Q: What does PET-OMat-S (machine-learned potential) give for HfTi (Cmmm)?
A: The atomic volume is 19.8 Å^3/atom.

Task: estimate the PBE result for Tl2SnCl6 (Fm-3m).
Answer: atomic volume 30.1 Å^3/atom
Measurements on it find a volume of 27.53 Å³/atom (diffraction).

Task: estimate the PBE result for cubic potassium tantalate (-3% (001) biaxial strain).
Answer: atomic volume 12.4 Å^3/atom
In experiments on unstrained KTaO3 (Pm-3m), the volume is 12.69 Å³/atom (298 K, diffraction).

Task: estimate the PET-OMAD-S (machine-learned potential) result for titanium arsenide (Fm3̄m).
Answer: atomic volume 16.8 Å^3/atom

Task: estimate the EAM (force field) result for awaruite (Ni₃Fe) (under 2.5 GPa).
Answer: atomic volume 10.3 Å^3/atom
Experiment gives Ni3Fe (Pm-3m) at ambient pressure a volume of 11.14 Å³/atom (diffraction).

Q: What does PBEsol give for ScInN2 (P4/mmm)?
A: The atomic volume is 11.9 Å^3/atom.

Task: estimate the Stillinger-Weber (force field) result for ordered CdS₀.₅Se₀.₅ (P4̄m2) (ε_[100] = +1%, uniaxial).
Answer: atomic volume 26.4 Å^3/atom

Task: estimate the r2SCAN result for thiospinel CoNi₂S₄ (under 12 GPa).
Answer: atomic volume 13.4 Å^3/atom

Q: What does PBE give for ordered Ga₀.₅Al₀.₅Sb (R3m)?
A: The atomic volume is 30.1 Å^3/atom.

Q: What does PET-MAD-S 1.6 (machine-learned potential) give for ordered SnS₀.₈Se₀.₂ (Immm) (+2% (001) biaxial strain)?
A: The atomic volume is 25.9 Å^3/atom.

Q: What does PBE give for the Er-Co-Hg compound Er₃Co₃Hg (Cmcm)?
A: The atomic volume is 19.3 Å^3/atom.

Q: What does PET-OMAD-S (machine-learned potential) give for MgCd2Zn2Te5 (Imm2) (+1% biaxial strain in the (001) plane)?
A: The atomic volume is 31.7 Å^3/atom.

Task: estimate the PET-MAD-S 1.6 (machine-learned potential) result for the hafnium titanium iridium silicide HfTiIr₂Si₄ (Pm) (+2% (001) biaxial strain).
Answer: atomic volume 15.2 Å^3/atom

Q: What does r2SCAN give for the niobium chromium nitride Nb₃CrN₄ (Imm2) (-1% (010) biaxial strain)?
A: The atomic volume is 10.0 Å^3/atom.

Q: What does PET-OMat-S (machine-learned potential) give for the Ti-Ta-Ru compound TiTaRu₂ (P4/mmm) (ε_[001] = +2%, uniaxial)?
A: The atomic volume is 15.3 Å^3/atom.

Task: estimate the PBE result for the Au-Cu-Sn compound Au₃Cu₃Sn₂ (P6̄m2) (-1% (0001) biaxial strain).
Answer: atomic volume 17.5 Å^3/atom

Q: What does WC give for strontium hafnate (Imma) (+3% (001) biaxial strain)?
A: The atomic volume is 14.0 Å^3/atom.

Task: estimate the PBE+U result for the barium samarium manganese oxide BaSmMn₄O₇ (P1).
Answer: atomic volume 15.1 Å^3/atom

Q: What does CHGNet 0.3.0 (machine-learned potential) give for the magnesium aluminum tin oxide MgAl₂SnO₆ (R32)?
A: The atomic volume is 9.9 Å^3/atom.

Q: What does PBE give for the sodium potassium aluminum fluoride Na₂KAlF₆ (Fm3̄m)?
A: The atomic volume is 15.7 Å^3/atom.

Q: What does PBE+D3(BJ) give for BiTaSe4 (P-6m2)?
A: The atomic volume is 24.2 Å^3/atom.

Q: What does PBE+U give for Sr2WVO6 (Fm-3m)?
A: The atomic volume is 13.2 Å^3/atom.

Task: estimate the r2SCAN result for ordered Ta₀.₅Nb₀.₅Al₅ (P312).
Answer: atomic volume 15.9 Å^3/atom

Q: What does GFN1-xTB (tight binding) give for gallium phosphide (R3̄m) (-1% (112̄0) biaxial strain)?
A: The atomic volume is 23.3 Å^3/atom.
Measurements on unstrained GaP (F-43m) find a volume of 20.24 Å³/atom (diffraction).

Q: What does PBEsol give for Tl₂In₂IClBr₂ (P4mm)?
A: The atomic volume is 30.8 Å^3/atom.

Q: What does PBEsol give for ordered Nb₀.₅Ta₀.₅N (P6̄m2) (P6̄m2 site ordering, fraction of unlike pairs = 25%)?
A: The atomic volume is 10.7 Å^3/atom.

Task: estimate the r2SCAN+rVV10 result for the cadmium tin zinc oxide CdSn₂ZnO₄ (P4mm).
Answer: atomic volume 14.9 Å^3/atom

Task: estimate the PET-OMAD-S (machine-learned potential) result for the cobalt ruthenium silicide Co₃RuSi₈ (Cmmm) (under 4 GPa).
Answer: atomic volume 12.8 Å^3/atom

Q: What does PET-MAD-S 1.6 (machine-learned potential) give for spinel cadmium gallate (Fd3̄m) (ε_[110] = +2%, uniaxial)?
A: The atomic volume is 11.5 Å^3/atom.

Task: estimate the PBE result for rhombohedral bismuth ferrite (R3c) (+2% (0001) biaxial strain).
Answer: atomic volume 13.1 Å^3/atom
As measured, unstrained BiFeO3 (R3c) has a volume of 12.47 Å³/atom (295 K, diffraction).

Task: estimate the PBEsol result for the gold iron telluride AuFeTe₂ (Cm) (ε_[100] = +1.5%, uniaxial).
Answer: atomic volume 27.0 Å^3/atom

Task: estimate the r2SCAN result for KLaGeO₄ (P4/nmm).
Answer: atomic volume 13.6 Å^3/atom